DFT results

## wurtzite InP (P6₃mc)
LDA results
D_calc: 4.910 g/cc
average nearest-neighbour interatomic distance: 2.519 Å
unit-cell parameter a: 4.108 Å
c-axis length: 6.747 Å
mean P-site bond distance (CN = 4): 2.520 Å
measured: InP (F-43m): density 4.78 g/cm³ (single crystal, 298 K); InP (P63mc): a = 4.142, c = 6.801 Å (nanostructure, X-ray diffraction)

## HfTi₂N₃ (P2₁/m)
PBE results
D_calc: 8.445 g/cc
average nearest-neighbour interatomic distance: 2.136 Å
unit-cell parameter a: 5.353 Å
b-axis length: 3.084 Å
c-axis length: 7.534 Å
β (conventional cell): 90.29 degrees

## Cs₂NaYCl₆ (Fm-3m)
PBEsol results
D_calc: 3.246 g/cc
average nearest-neighbour interatomic distance: 2.847 Å
unit-cell parameter a: 10.65 Å
mean Y-site bond distance (CN = 6): 2.603 Å
measured: a = 10.732 Å (elpasolite (cubic K2NaAlF6 type), powder X-ray diffraction)

## ordered ReMoS₀.₅Se₃.₅ (P3m1)
PBE+D3(BJ) results
D_calc: 8.356 g/cc
average nearest-neighbour interatomic distance: 2.507 Å
unit-cell parameter a: 3.232 Å
c-axis length: 25.24 Å
mean Re-site bond distance (CN = 6): 2.530 Å